Computed values

ordered In0.25Al0.75P0.5As0.5 [Amm2, orthorhombic], +3.6% uniaxial strain along [100] | PBEsol (remark: without LO-TO splitting) | highest phonon wavenumber at q = 0 (without LO–TO splitting) 393 cm^-1
thortveitite-type indium disilicate, +2% uniaxial strain along [001] | PBEsol (remark: without LO-TO splitting) | highest phonon wavenumber at q = 0 (without LO–TO splitting) 1114 cm^-1; vs measured: unstrained In2Si2O7 (C2/m): highest zone-centre phonon = 1175 cm⁻¹ (infrared spectroscopy)
AlNiHf2 [Pmm2, orthorhombic] | HISS (remark: without LO-TO splitting) | highest phonon wavenumber at q = 0 (without LO–TO splitting) 346 cm^-1
Zn2SiO4 [I-42m], at 12 GPa | PBEsol (remark: without LO-TO splitting) | highest phonon wavenumber at q = 0 (without LO–TO splitting) 954 cm^-1
V2HfSrO8 [C2/m, monoclinic], -0.75% uniaxial strain along [001] | r2SCAN (remark: without LO-TO splitting) | highest phonon wavenumber at q = 0 (without LO–TO splitting) 974 cm^-1
1T-NbTe2 [P-3m1] | r2SCAN+D3(BJ) (remark: without LO-TO splitting) | highest phonon wavenumber at q = 0 (without LO–TO splitting) 265 cm^-1; vs measured: NbTe2 (monoclinic distorted 1T, C2/m): highest zone-centre phonon = 254.1 cm⁻¹ (Raman spectroscopy)
MgCsSbBr6 [P312, trigonal], at 3 GPa | BEEF-vdW (remark: without LO-TO splitting) | highest phonon wavenumber at q = 0 (without LO–TO splitting) 260 cm^-1
InAgAu4 [C2/m, monoclinic], -0.8% uniaxial strain along [001] | PBEsol (remark: without LO-TO splitting) | highest phonon wavenumber at q = 0 (without LO–TO splitting) 161 cm^-1
N2Te3O2 [C2/c] | rVV10 (remark: without LO-TO splitting) | highest phonon wavenumber at q = 0 (without LO–TO splitting) 754 cm^-1
Ir4P4Te3S [R3], +3% biaxial strain in the (0001) plane | HISS (remark: without LO-TO splitting) | highest phonon wavenumber at q = 0 (without LO–TO splitting) 427 cm^-1
tetragonal strontium molybdate, +1.5% biaxial strain in the (001) plane, other dimensions held | PBEsol (remark: without LO-TO splitting) | highest phonon wavenumber at q = 0 (without LO–TO splitting) 880 cm^-1; vs measured: unstrained SrMoO4 (I41/a): highest zone-centre phonon = 888 cm⁻¹ (spontaneous Raman)
Ta3NbCr2 [P4/mmm] | PBEsol (remark: without LO-TO splitting) | highest phonon wavenumber at q = 0 (without LO–TO splitting) 268 cm^-1